DFT results

According to HISS, Cd2SnPbBi4 (space group I-4) has a mean atomic volume of 38.1 Å³/atom. According to RS-DDH, ScGaN2 (space group P2/m) (biaxial ε_∥ = +1.2%, (100) plane) has a calculated energy gap of 2.20 eV. At the HSE06 level, AlSb (space group P4_2/mnm) (remark: doubtful: it includes the strain energy of another functional's geometry) shows a formation enthalpy of -0.21 eV per atom. When AlSb (F-43m) is measured, the formation enthalpy is -50.4 kJ/mol (298 K, tabulated standard enthalpy). At the vdW-DF3-opt1 level, K2HfF4BrCl (space group Cm) (remark: doubtful) shows a hole effective mass (harmonic mean over directions) of 3.397 m_e. At the AK13 level, Pb2HgSn2S5 (space group R-3m) shows a calculated direct gap E_g,dir of 1.006 eV. According to PBEsol+DMFT, MoHf2C3 (space group P3m1) has a maximum dynamically screened moment of a d shell in the paramagnetic state of 0.239 μB, a largest instantaneous d-shell moment m_inst of 1.732 μB and a mass enhancement m*/m of 1.084. At the HSE06 level, SrRhSn (space group P4/nmm) (+3% [110] uniaxial strain) shows a calculated energy gap of 0.00 eV. According to MACE-MPA-0 (machine-learned potential), Pt4Rh6LiAu (space group I4/mmm) has a VRH shear modulus G of 84.38 GPa, a polycrystalline Young's modulus (Hill) of 220.2 GPa, an elastic constant C11 of 273.5 GPa, an elastic constant C12 of 152.8 GPa, an elastic constant C13 of 148.0 GPa and an elastic constant C33 of 251.8 GPa. At the HSE06 level, La3CoSn (space group Pm-3m) (biaxial ε_∥ = -0.8%, (111) plane) shows a calculated energy gap of 0.00 eV. According to WC, CaZr2Ag2 (space group I4/mmm) has a DOS within ~0.2 eV of E_F of 1.102 states/eV per atom. At the HSE06 level, CdBeZn2S4 (space group R3m) (on the lattice of MgBeZn2S4) shows a calculated energy gap of 3.06 eV. At the r2SCAN level, CaMn2P2 (space group P-3m1) (-0.75% [0001] uniaxial strain) shows an average transverse strain of 0.132 %.